Calculated properties

Within GGA-PBEsol, H(i) in magnesium cadmium beryllium telluride (MgCd2BeTe4) (I-4, No. 82) (remark: may include the filling of a band) is found to have a binding energy (BE) of one additional H atom of -1.53 eV.
Within r²SCAN, NbNi6Al intermetallic (Pm-3m, No. 221) is found to have a volume of 11.5 Å³ per atom.
Within r²SCAN, Va(Zn)^{0} in TlAg2Zn2As3O12 (C2/c, No. 15) (remark: unsure) is found to have a change in net magnetic moment per vacancy of 0.00 Bohr magnetons.
In experiments on SrMnO3 (P63/mmc), the volume is 11.64 Å³/atom (diffraction). Within r2SCAN+rVV10, SrMnO3 (Pnma) is found to have a volume of 12.3 Å³ per atom.
Mn4Y3CaSrK3O16 (Cm, No. 8) was studied in r²SCAN, where its formation energy from the elements equals -2.69 eV per atom.
CsY6Au14 intermetallic (P4/mmm, No. 123) was studied in r²SCAN, where its calculated density equals 11.78 g/cc, its signed distance to the hull of all other phases (positive above) equals 82 meV per atom, its cohesion energy equals 4.24 eV per atom and its DOS(EF) equals 0.44 per eV per atom.
Within r2SCAN+rVV10, Li11Ga4C24 (P-3m1) is found to have a modulus of elasticity in shear of 77 GPa and a Young's modulus of 187 GPa.
Within r2SCAN+rVV10, the (110) surface of Tl3In(SO4)4F4 (P-1) is found to have a VBM depth below vacuum (semi-local functional) of 8.85 eV and an E_vac − E_CBM (semilocal DFT) of 6.12 eV.
Within HSE06 (on a learned potential's structures, which DFT didn't relax again where its forces were small, with any size correction from that potential's own relaxations, and in HSE06's lattice), CaMg15O16 (Cmmm) (ion: H, by: interstitial, directions: 1) is found to have a lowest barrier to long-range interstitial H migration with the HSE06 hybrid functional of 0.17 eV.
Within r²SCAN, Sc6CoSb2 (P-62m) is found to have a volume of 21.9 Å³ per atom.
Within r2SCAN+rVV10, SiB6CP6 (R3m, No. 160) is found to have a modulus of elasticity in shear of 173 GPa and a Young's modulus of 392 GPa.
BaLaHOF2 (P21/m) was studied in r2SCAN+rVV10, where its modulus of elasticity in shear equals 29 GPa and its Young's modulus equals 76 GPa.
NiCuZn2 (P4/mmm) was studied in r²SCAN, where its calculated density equals 8.76 g/cc, its signed distance to the hull of all other phases (positive above) equals 10 meV per atom, its cohesion energy equals 3.04 eV per atom and its DOS(EF) equals 0.42 per eV per atom.
TlBa2NbO6 (Fm-3m) was studied in r²SCAN, where its calculated density equals 7.39 g/cc, its signed distance to the hull of all other phases (positive above) equals -24 meV per atom and its cohesion energy equals 5.54 eV per atom.
Ga2BaSe3S (Ama2, No. 40) was studied in r²SCAN, where its formation energy from the elements equals -1.31 eV per atom.
Within r²SCAN, the (001) facet of BiSbO3 (Pna21, No. 33) (remark: may be polar) is found to have a surface formation energy of 0.30 J m⁻².